Computed values

compound & space group & method & result & measured \\
\hline
Rb$_2$Cu$_4$Se$_3$ & Fmmm, orthorhombic & r²SCAN+rVV10 & volumetric mass density 4.46 g cm⁻³; decomposition energy ΔE$_d$ (compound minus competing phases) 225 meV/atom; E$_{coh}$ 3.32 eV atom⁻¹; DOS(E$_F$) 0.01 per eV per atom & - \\
BaLaZnOsO$_6$ & R3, rhombohedral & r²SCAN & volumetric mass density 8.07 g cm⁻³; decomposition energy ΔE$_d$ (compound minus competing phases) 29 meV/atom; E$_{coh}$ 5.61 eV atom⁻¹ & - \\
TcAl2 & I4/mmm & r²SCAN & volume per atom 14.3 Å3/atom & - \\
Sc$_2$Au$_2$InBi & I$\bar{4}$2d, tetragonal & GGA-PBE & net magnetization 0.00 Bohr magnetons per atom & - \\
Sr2GeS4 & P21 & r²SCAN & net magnetization 0.00 Bohr magnetons per atom & - \\
CsVTe$_2$ & C2/m, monoclinic & r²SCAN+rVV10 & volumetric mass density 4.77 g cm⁻³; E$_{coh}$ 3.49 eV atom⁻¹ & - \\
KLiMnO$_2$ & C2/m, monoclinic & r²SCAN & volumetric mass density 3.34 g cm⁻³; decomposition energy ΔE$_d$ (compound minus competing phases) 3 meV/atom; E$_{coh}$ 4.08 eV atom⁻¹ & - \\
sodium tetrafluoroaurate & I4/mcm, tetragonal & HSE & calculated smallest direct gap 4.24 eV & - \\
AlF$_3$He & P$\bar{6}$2m & r²SCAN+rVV10 & volume per atom 10.2 Å3/atom & - \\
cubic BaFeO$_3$ & - & r²SCAN+rVV10 & net magnetization 0.80 Bohr magnetons per atom & saturation moment per atom 0.7 μB (cubic perovskite, powder, in a saturating field, magnetisation) \\
manganese(II) iodide & Ibam, orthorhombic & r²SCAN+rVV10 & largest site-resolved magnetic moment 4.34 μB; J$_s$ 0.00 T; energetic preference for ferromagnetism over the lowest-lying alternative ordering -121.3 meV per magnetic atom & MnI2 (trigonal, P-3m1): ordered moment 4.6 μB (for Mn, 1.3 K) \\
titanium monohydride & Ibam, orthorhombic & r²SCAN & volume per atom 9.9 Å3/atom & - \\